Simulation summary

- ZrTiO4 (I-4m2), +1.5% uniaxial strain along [001]: HSEsol calculated energy gap 3.62 eV; vs experiment: unstrained ZrTiO4 (alloy, Pbcn): band gap = 3.65 eV (diffuse reflectance at room temperature)
- 2H-SiC (P63mc): r2SCAN wavenumber of the lowest-lying optical phonon at the Brillouin zone centre (negative if imaginary) 271.4 cm-1
- hexagonal Al<sub>2</sub>NP (No. 187): rev-vdW-DF2 electron effective mass 0.15 m_0
- Ga2PAs (F-43m): B3LYP calculated energy gap 2.25 eV; vs experiment: Ga2PAs (alloy, F-43m): band gap = 2.0 eV (300 K)
- triclinic ordered AlTa<sub>0.5</sub>Nb<sub>0.5</sub>N<sub>2</sub>O (No. 1), -2% equibiaxial strain in (001): SevenNet-l3i5+D3(BJ) (machine-learned potential) E(ε) − E(0) 5.196 meV/atom, avg. in-plane stress (+ = tension) -2.435 GPa
- orthorhombic ordered Sn<sub>0.5</sub>Ge<sub>0.25</sub>Si<sub>0.25</sub> (No. 25), +1% equibiaxial strain in (001): GFN1-xTB (tight binding) atomic volume 27.8 Å^3/atom
- hexagonal Hf<sub>3</sub>Al<sub>3</sub>C<sub>5</sub> (No. 194), +1% equibiaxial strain in (0001): revPBE density of states within about 0.4 eV of the Fermi energy 0.085 states/eV per atom
- Rb2AuCuO2 (C2/m): r2SCAN atomic volume 25.5 Å^3/atom
- rhombohedral LuAl<sub>3</sub>O<sub>6</sub> (No. 146): SevenNet-l3i5 (machine-learned potential) (remark: without LO-TO splitting) highest phonon wavenumber at q = 0 (without LO–TO splitting) 720 cm-1
- calcite-type ZnCO<sub>3</sub>, at 10 GPa: MACE-MPA-0 (machine-learned potential) atomic volume 9.1 Å^3/atom; vs experiment: ZnCO3 (R-3c) at ambient pressure: volume = 9.39 Å³/atom (diffraction)
- rhombohedral SnPbSi<sub>6</sub> (No. 160): PET-OMAD-S (machine-learned potential) (remark: without LO-TO splitting) highest phonon wavenumber at q = 0 (without LO–TO splitting) 446 cm-1
- KLaMoO4 (I4mm): PBEsol net magnetic moment μ 0.20 μB/atom
- Sn<sub>3</sub>ZnO<sub>4</sub>, sheet, strained +3% along both in-plane axes: PBE (remark: doubtful) conduction band minimum below the vacuum level 2.46 eV
- orthorhombic TiMo (No. 65): SCAN density of states within about 0.2 eV of the Fermi energy 1.147 states/eV per atom, mean Fermi speed 4.493 10⁵ m/s
- PbSi3C4 (Pmm2): PBEsol electron effective mass 0.30 m_0
- NaLi2Cr6O12 (P-3): r2SCAN net magnetic moment μ 0.71 μB/atom
- orthorhombic ordered Si<sub>0.5</sub>Sn<sub>0.5</sub> (No. 51): GFN1-xTB (tight binding) incompressibility 70 GPa
- monoclinic NiP<sub>2</sub>, +1.6% (100) biaxial strain, out-of-plane dimension fixed: MACE-MPA-0+D3(BJ) (machine-learned potential) (remark: without LO-TO splitting) highest phonon wavenumber at q = 0 (without LO–TO splitting) 364 cm-1
- orthorhombic ordered Sn<sub>0.25</sub>Ge<sub>0.25</sub>Si<sub>0.5</sub>O<sub>2</sub> (No. 65): MACE-MPA-0 (machine-learned potential) formation energy from the elements -2.20 eV per atom
- rhombohedral BaTiO<sub>3</sub>, +1.5% equibiaxial strain in (0001): WC E(ε) − E(0) 5.683 meV/atom, avg. in-plane stress (+ = tension) 4.577 GPa
- ordered Hf<sub>0.5</sub>Zr<sub>0.5</sub>SeTe, sheet: PBE E<sub>vac</sub> − E<sub>F</sub> 4.76 eV
- GeBiSbTe₄, two-dimensional structure: MS2 calculated lowest direct bandgap 0.614 eV
- monoclinic Ga<sub>2</sub>Se<sub>3</sub>, -0.5% equibiaxial strain in (100): PET-MAD-S 1.6 (machine-learned potential) atomic volume 25.0 Å^3/atom; vs experiment: unstrained Ga2Se3 (Cc): volume = 24.56 Å³/atom (diffraction)
- Li2NbBiO6 (R-3), +0.75% uniaxial strain along [0001]: PBEsol atomic volume 11.2 Å^3/atom